Calculated properties

Task: estimate the PET-MAD-S 1.6 (machine-learned potential) result for Mg₂AsI (R3m) (remark: without LO-TO splitting).
Answer: highest phonon wavenumber at q = 0 (without LO–TO splitting) 358 cm-1

Task: estimate the RPBE result for GeSc₂Te₄ (I-4m2).
Answer: mean atomic volume 30.9 Å³/atom

Q: What does GFN1-xTB (tight binding) give for Al2PAs (P3m1) (-1.6% uniaxial strain along [0001])?
A: The strain energy is 2.120 meV per atom and the stress along the uniaxial loading direction (positive for tension) is -1.981 GPa.

Q: What does SevenNet-l3i5 (machine-learned potential) give for TiSiO₄ (P6₃mc)?
A: The GH is 24.25 GPa, the polycrystalline Young's modulus (Hill) is 67.56 GPa, the C11 is 140.5 GPa, the C12 is 92.49 GPa, the C13 is 83.46 GPa and the C33 is 147.4 GPa.

As measured, MgGeN2 (Pna21) has a band gap of 4.28 eV (film, optical transmittance).
Task: estimate the LDA result for MgGeN₂ (P3m1) (-2.25% biaxial strain parallel to (0001), zero out-of-plane strain).
Answer: calculated electronic band gap 0.65 eV

Q: What does HSE06 give for FeTeO₄ (Cmmm) (remark: not the ground state)?
A: The magnetic moment per atom is 0.70 μB per atom.

Experiment gives SiO2 (amorphous) an electron mass of 0.5 m_e (film, tunnelling effective mass, thermally grown thin oxide, Fowler-Nordheim tunnelling).
Task: estimate the r²SCAN result for high tridymite (SiO₂).
Answer: CBM effective mass 0.60 m_e

Q: What does PBE give for LaZn2Pt3 (Cmmm) (+1.6% uniaxial strain along [010]) (remark: doubtful: the k-mesh, or the interpolation on it, may be too coarse)?
A: The average DOS within approximately ±0.2 eV of the Fermi level is 0.523 states/eV per atom.

Q: What does PW91 give for ZrVSiGe (Pmm2) (remark: doubtful: it includes the strain energy of another functional's geometry)?
A: The enthalpy of formation is -0.30 eV per atom.

Q: What does r²SCAN give for Mg2AgCd (Fm-3m) (remark: without LO-TO splitting)?
A: The highest phonon wavenumber at q = 0 (without LO–TO splitting) is 225 cm-1.

Task: estimate the PBE result for Ge2ZrTiO6 (Pmm2).
Answer: mean atomic volume 13.9 Å³/atom

Task: estimate the GW (G₀W₀@PBE) result for Mg2STe (P3m1) (+2.4% biaxial strain in the (11-20) plane, other dimensions held).
Answer: calculated minimum vertical band gap 2.465 eV

Experiment gives unstrained BaRuO3 (4H, P63/mmc) a = 5.729, c = 9.5 Å.
Q: What does PBEsol give for 4H-BaRuO3 (P63/mmc) (-1.5% biaxial strain in the (0001) plane)?
A: The cell parameter a is 5.618 Å, the lattice parameter c is 9.544 Å, the calculated density is 7.293 g/cm^3, the average nearest-neighbour interatomic distance is 2.145 Å, the min. O–1NN distance is 1.973 Å and the distance from oxygen to the furthest atom in its first coordination sphere is 1.988 Å.

Task: estimate the PBEsol result for TiBiFe2O6 (R3) (-2.25% uniaxial strain along [0001], other dimensions held) (remark: not the ground state).
Answer: average nearest-neighbour interatomic distance 1.975 Å, min. Fe–1NN distance 1.942 Å and distance from iron to the furthest atom in its first coordination sphere 2.146 Å

Task: estimate the PBE0 result for inverse perovskite Ba₃PbO.
Answer: calculated electronic band gap 0.00 eV

Q: What does PBE0@PBE give for Al₅GaAs₄Sb₂ (P1)?
A: The calculated minimum vertical band gap is 2.170 eV.

Q: What does PBE give for ordered In₀.₅Ga₀.₅P₀.₆₂₅As₀.₃₇₅ (P1)?
A: The calculated electronic band gap is 0.30 eV.

Q: What does SevenNet-l3i5+D3(BJ) (machine-learned potential) give for ordered Sn₀.₅Si₀.₅S₂ (P-4m2)?
A: The mean atomic volume is 23.1 Å³/atom.

Q: What does LDA (VWN) give for Ti3Co3Ge2Si (P-6)?
A: The average DOS within approximately ±0.2 eV of the Fermi level is 0.780 states/eV per atom.

Task: estimate the r2SCAN+D3(BJ) result for ordered WSe₁.₅S₀.₅ (R3m).
Answer: mean atomic volume 19.9 Å³/atom

Task: estimate the rSCAN result for a sheet of NbSe2 (-2.4% uniaxial strain in its plane, at right angles to a shortest lattice vector).
Answer: calculated electronic band gap 0.00 eV

Q: What does r²SCAN give for ordered HfS₁.₅Se₀.₅ (P3m1) (remark: doubtful: it includes the strain energy of another functional's geometry)?
A: The enthalpy of formation is -1.75 eV per atom.

Q: What does r²SCAN give for PtPd₂GaAl₂ (Cmmm)?
A: The DOS at EF is 0.294 states/eV per atom.

Task: estimate the PET-OMat-S (machine-learned potential) result for GeSi4C5 (R3m).
Answer: bulk modulus K 199 GPa

Task: estimate the PBEsol result for Cu2OSe (R-3m).
Answer: enthalpy of formation -0.25 eV per atom

Q: What does PBE0 give for Cu3In2GaSe6 (P-4m2) (+1% biaxial strain in the (001) plane, other dimensions held)?
A: The calculated minimum vertical band gap is 1.358 eV.

Task: estimate the r²SCAN result for MgScLuGe₂ (Cmmm) (same cell size and shape as MgCeLuGe₂).
Answer: calculated electronic band gap 0.00 eV

Task: estimate the PBE result for PbSrTi2O6 (P4/mmm) (at 10 GPa).
Answer: mean atomic volume 11.7 Å³/atom

Task: estimate the PBE result for TiTaRu2 (Fm-3m) (at 3 GPa).
Answer: wavenumber of the lowest-lying optical phonon at the Brillouin zone centre (negative if imaginary) 164.7 cm-1

Q: What does GFN1-xTB (tight binding) give for TaW₂MoS₈ (Pmm2) (ε_[100] = -3%, uniaxial)?
A: The average DOS within approximately ±0.4 eV of the Fermi level is 0.360 states/eV per atom, the strain energy is 9.271 meV per atom and the stress along the uniaxial loading direction (positive for tension) is -6.146 GPa.

Q: What does r²SCAN give for B₂NAs (Pm)?
A: The mean atomic volume is 10.2 Å³/atom.

Q: What does PBEsol give for Li₄SrSe₂Cl₂ (P4/mmm)?
A: The enthalpy of formation is -1.54 eV per atom.